Calculated properties

1. Fe1 Na1 O5 W1 in P212121, no. 19: r2SCAN+rVV10 largest atomic moment 3.49 μB, magnetisation 0.00 T, lead of parallel spins over the best other order -308.3 meV per magnetic atom
2. Cr3 Ge5 O16 in Imm2, no. 44: r2SCAN+U (remark: the magnetic order is undecided) largest atomic moment 1.86 μB, magnetisation 0.31 T, size of the spin polarisation at Fermi level 100 %
3. F4 Fe1 Na1 in R-3, no. 148: r2SCAN+U (remark: the magnetic order is undecided) largest atomic moment 4.09 μB, magnetisation 0.00 T, lead of parallel spins over the best other order -88 meV per magnetic atom
4. VI2Br in Cmcm: r2SCAN+rVV10 largest atomic moment 1.88 μB, magnetisation 0.18 T, size of the spin polarisation at Fermi level 100 %, lead of parallel spins over the best other order 6 meV per magnetic atom
5. VCl2 in Pmmn: r2SCAN+U largest atomic moment 2.41 μB, magnetisation 0.00 T, lead of parallel spins over the best other order -70 meV per magnetic atom
6. F6 Fe1 Zr1 in R-3, no. 148: r2SCAN meta-GGA largest atomic moment 3.45 μB, magnetisation 0.00 T
7. Cu1 K2 Lu2 O5 in P-3m1, no. 164: r2SCAN+rVV10 (remark: the magnetic order is undecided) largest atomic moment 0.60 μB, magnetisation 0.08 T, size of the spin polarisation at Fermi level 100 %, lead of parallel spins over the best other order 0.0 meV per magnetic atom
8. Co1 Ni2 Sc2 Si5 in Ibam, no. 72: r2SCAN meta-GGA largest atomic moment 0.50 μB, magnetisation 0.00 T, size of the spin polarisation at Fermi level 0.0 %, lead of parallel spins over the best other order -2.5 meV per magnetic atom
9. Al4 Mn1 W1 in P6422, no. 181: r2SCAN meta-GGA largest atomic moment 3.17 μB, magnetisation 0.39 T, size of the spin polarisation at Fermi level 88 %, lead of parallel spins over the best other order 56 meV per magnetic atom
10. Li3Co2Ga4 in P-3m1: r2SCAN meta-GGA largest atomic moment 0.77 μB, magnetisation 0.00 T, size of the spin polarisation at Fermi level 0.0 %, lead of parallel spins over the best other order -19 meV per magnetic atom
11. Fe1 K1 O6 Si2 in Fdd2, no. 43: DFT (PBE) largest atomic moment 3.58 μB, magnetisation 0.00 T, lead of parallel spins over the best other order -19 meV per magnetic atom
12. I3 K1 V1 in P63/mmc, no. 194: DFT (PBE) largest atomic moment 2.50 μB, magnetisation 0.00 T, lead of parallel spins over the best other order -110 meV per magnetic atom
13. Na2Mn3Cl8 in R-3m: DFT (PBE) largest atomic moment 4.37 μB, magnetisation 0.00 T, lead of parallel spins over the best other order -10 meV per magnetic atom
14. Cr1 F7 Ga1 H1 in Pc, no. 7: r2SCAN+U largest atomic moment 2.40 μB, magnetisation 0.00 T, lead of parallel spins over the best other order -10 meV per magnetic atom
15. Ca2 Cl1 O3 V1 in P4/nmm, no. 129: r2SCAN meta-GGA largest atomic moment 1.36 μB, magnetisation 0.00 T, size of the spin polarisation at Fermi level 0.0 %, lead of parallel spins over the best other order -4 meV per magnetic atom
16. Co1 Pd2 Zr6 in I4/mcm, no. 140: r2SCAN meta-GGA largest atomic moment 0.81 μB, magnetisation 0.00 T, size of the spin polarisation at Fermi level 0.0 %, lead of parallel spins over the best other order -6.2 meV per magnetic atom
17. Co1 Mn1 Se2 in I-42d, no. 122: r2SCAN+rVV10 largest atomic moment 4.17 μB, magnetisation 0.26 T, lead of parallel spins over the best other order -212 meV per magnetic atom
18. Cs6FeMo2O10 in P1: r2SCAN+U largest atomic moment 3.09 μB, magnetisation 0.00 T, lead of parallel spins over the best other order -160 meV per magnetic atom
19. Ge1 Mg1 Mn1 in P4/nmm, no. 129: r2SCAN meta-GGA largest atomic moment 3.80 μB, magnetisation 0.00 T, size of the spin polarisation at Fermi level 0.0 %, lead of parallel spins over the best other order -190 meV per magnetic atom
20. KMoF4 in P4/mmm: r2SCAN+U largest atomic moment 1.71 μB, magnetisation 0.00 T, lead of parallel spins over the best other order -63 meV per magnetic atom
21. L21 GdAg2In: r2SCAN meta-GGA largest atomic moment 7.13 μB, magnetisation 0.00 T, size of the spin polarisation at Fermi level 0.0 %, lead of parallel spins over the best other order -14 meV per magnetic atom
22. NaCuFe2S4 in Pc: r2SCAN meta-GGA largest atomic moment 3.38 μB, magnetisation 0.00 T, lead of parallel spins over the best other order -492 meV per magnetic atom
23. Co3 Hf1 in Pm-3m, no. 221: r2SCAN meta-GGA largest atomic moment 1.21 μB, magnetisation 0.64 T, size of the spin polarisation at Fermi level 94 %, lead of parallel spins over the best other order 9 meV per magnetic atom; vs measured: Co3 Hf1 (C15, Fd-3m): saturation moment per atom 0.09 μB
24. Cs1 F6 Fe1 in R-3, no. 148: r2SCAN meta-GGA largest atomic moment 2.31 μB, magnetisation 0.00 T, lead of parallel spins over the best other order -1 meV per magnetic atom
25. spinel MnFe2O4: r2SCAN meta-GGA largest atomic moment 3.86 μB, magnetisation 0.77 T, size of the spin polarisation at Fermi level 100 %, lead of parallel spins over the best other order -288 meV per magnetic atom; vs measured: ordered moment 4.6 μB (spinel, for Mn, 4.2 K, tetrahedral A site, neutron diffraction), saturation magnetisation 0.5 T (spinel, 293 K)
26. NiRhH in P3m1: r2SCAN meta-GGA largest atomic moment 0.71 μB, magnetisation 0.50 T, size of the spin polarisation at Fermi level 52 %, lead of parallel spins over the best other order 24.2 meV per magnetic atom
27. VFe2 in I4/mmm: r2SCAN meta-GGA largest atomic moment 2.64 μB, magnetisation 1.07 T, size of the spin polarisation at Fermi level 6 %
28. Cr1 O5 Si2 in Imma, no. 74: r2SCAN+U largest atomic moment 2.95 μB, magnetisation 0.00 T, lead of parallel spins over the best other order -160 meV per magnetic atom
29. T′-Sm2CuO4 in I4/mmm, no. 139: r2SCAN meta-GGA (remark: 4f moments left out) largest atomic moment 0.48 μB, magnetisation 0.00 T, lead of parallel spins over the best other order -47 meV per magnetic atom; vs measured: ordered moment 0.37 μB (layered cuprate, for Sm)
30. CoCrO2(OH)2 in Pmc21: r2SCAN+U+rVV10 largest atomic moment 2.41 μB, magnetisation 0.00 T, lead of parallel spins over the best other order -13 meV per magnetic atom
31. Nb3 Si1 Te6 in Pc, no. 7: r2SCAN+rVV10 (remark: the magnetic order is undecided) largest atomic moment 0.13 μB, magnetisation 0.01 T, size of the spin polarisation at Fermi level 8 %, lead of parallel spins over the best other order 1 meV per magnetic atom
32. Au1 Eu1 Ge1 in P-6m2, no. 187: r2SCAN meta-GGA largest atomic moment 6.78 μB, magnetisation 0.00 T, size of the spin polarisation at Fermi level 0.0 %, lead of parallel spins over the best other order -5 meV per magnetic atom